Computed values

compound	space group	case	theory	volume [Å³ per atom]	experiment
tetragonal WO3	No. 130	-3% [110] uniaxial strain	DFT-PBEsol	13	unstrained WO3 (P4/ncc): volume = 13.74 Å³/atom (diffraction)
TaSi5Ge6	No. 115	at 2 GPa	PET-OMat-S (machine-learned potential)	22	-
yttrium scandium indium nitride (Y2ScInN4)	No. 119	-	DFT-PBE	14	-
TiNbO4	Pmn21	-	MACE-MPA-0 (machine-learned potential)	12	-